First-principles data

- Ge5Si10C (space group P3m1), -1% biaxial strain in the (0001) plane: r2SCAN lattice constant a 3.765 Å, lattice constant c 25.25 Å, density 3.513 g/cm³, mean distance to the nearest neighbour 2.280 Å, shortest distance from Si to its first shell of neighbours 1.925 Å, longest distance from Si to its first shell of neighbours 2.417 Å
- sodium oxide (space group No. 227): r2SCAN+rVV10 volume 40.7 Å³/atom; vs observed: Na2O (Fm-3m): volume = 14.25 Å³/atom (diffraction)
- UVC2 (space group Pnma), +2.25% uniaxial strain along [001]: rMS-RPBEl density of states within about 0.4 eV of the Fermi level 0.950 states/eV per atom
- NiTe₆Ti₃ (space group No. 148): HSE06 density of states within about 0.2 eV of the Fermi level 0.384 states/eV per atom
- S₆TiW₂ (space group No. 187): optB88-vdW density of states within about 0.2 eV of the Fermi level 0.186 states/eV per atom
- Cd₂O₈Zr₃ (space group No. 12): HSE06 calculated smallest direct gap 4.957 eV
- Be₂Cd₃Se₄Te (space group No. 160): PBEsol shear modulus (Hill average) 18.42 GPa, Young's modulus (Hill average) 49.59 GPa, elastic constant C11 71.87 GPa, elastic constant C12 37.40 GPa, elastic constant C13 40.20 GPa, elastic constant C33 117.9 GPa
- Ga₈S₃Se₅ (space group No. 156): PET-MAD-S 1.6+D3(BJ) (machine-learned potential) volume 23.2 Å³/atom
- CaHgPH (space group R-3m): PBEsol mean electron mass 0.06 m_e
- CdHgSe₂ (space group No. 74): vdW-DF-C09 (remark: doubtful: it includes the strain energy of another functional's geometry) energy of formation -0.38 eV/atom
- hydrogen bromide phase III (space group No. 36), +1.2% (001) biaxial strain: PBEsol+D3(BJ) hole mass (harmonic mean over directions) 1.294 m_e
- CrGa₅Y (space group No. 123), AFM, alternating (001) planes: PBEsol volume 17.6 Å³/atom
- Au₂InLa₄Rh (space group No. 166): r2SCAN (remark: doubtful: two programs disagree under PBEsol) shortest distance from La to its first shell of neighbours 2.872 Å
- FeMn₄Ni₄Pt (space group No. 99): MACE-MPA-0 (machine-learned potential) bulk modulus 138 GPa
- CsCl-type CoTi: PET-OMat-S (machine-learned potential) longitudinal speed of sound in a polycrystal 5.849 km/s, transverse speed of sound in a polycrystal 3.046 km/s, elastic Debye temperature 428.8 K; vs observed: Debye temperature = 400 K (from elastic constants, quoted from Siethoff)
- copper aluminum disulfide (space group No. 84): LDA (remark: doubtful: it includes the strain energy of another functional's geometry) energy of formation -0.68 eV/atom
- NiP₃Rh₄Sr₂ (space group No. 115): PBEsol density 7.497 g/cm³, mean distance to the nearest neighbour 2.517 Å, lattice constant a 4.121 Å, lattice constant c 9.633 Å, mean distance from the P site to its first shell of neighbours 2.402 Å
- HfNO₂Y (space group No. 24), at 20 gigapascals: HSE06 calculated band gap 3.78 eV
- Pb4ZnS3Se2 (space group I4mm): PBEsol (remark: doubtful: the gap is so narrow that the bands may be inverted) hole mass (harmonic mean over directions) 0.755 m_e
- ZrNiPdSi2 (space group I-4m2): TM volume 14.5 Å³/atom
- O₈SSeTe₂ (space group No. 8): mBEEF mean electron mass 0.60 m_e
- Cu₂HgS₄Si (space group No. 121): OFR2 mean electron mass 0.14 m_e
- Ag₃BiO₆ (space group No. 65): r2SCAN density 7.728 g/cm³, mean distance to the nearest neighbour 2.063 Å, lattice constant a 7.236 Å, lattice constant b 10.46 Å, lattice constant c 3.569 Å, mean distance from the Ag site to its first shell of neighbours 2.124 Å
- CaGeLi₂ (space group No. 225): HSEsol calculated smallest direct gap 0.348 eV, shear modulus (Hill average) 32.09 GPa, Young's modulus (Hill average) 76.75 GPa, elastic constant C11 75.64 GPa, elastic constant C12 25.24 GPa, elastic constant C44 37.73 GPa
- GeO₄Ti (space group No. 5), in the unit cell of GeSiO₄: r2SCAN (remark: doubtful) hole mass (harmonic mean over directions) 4.151 m_e
- CoO₂Pt (space group No. 166), strained +2.25% in shear between [11̄00] and [0001]: HSE06 density of states within about 0.2 eV of the Fermi level 0.063 states/eV per atom, energy relative to the unstrained cell 1.459 meV/atom, shear stress 2.044 GPa
- Ag₇Nb (space group No. 225): HISS lowest optical phonon at the zone centre (negative if imaginary) 48.35 cm⁻¹
- CuFe₄Sc₅ (space group No. 123): PBEsol+DMFT largest lasting moment of a d shell in the paramagnet 0.911 μB, largest instantaneous moment of a d shell 1.905 μB, mass enhancement of the quasiparticles 1.695
- C₈H₇SbS₂ (space group No. 4): r2SCAN+D3(BJ) hole mass (harmonic mean over directions) 2.298 m_e
- Ag₃AlNi₃ (space group No. 160): PBEsol density of states within about 0.2 eV of the Fermi level 0.679 states/eV per atom, spin polarisation near the Fermi level -13.37 %, largest spin moment on one atom 0.263 μB
- AlAs₂In₂P (space group No. 156), at 3 gigapascals: PBEsol mean electron mass 0.06 m_e
- Bi₄CdPd₃Sr₂ (space group No. 115): r2SCAN energy of formation -0.58 eV/atom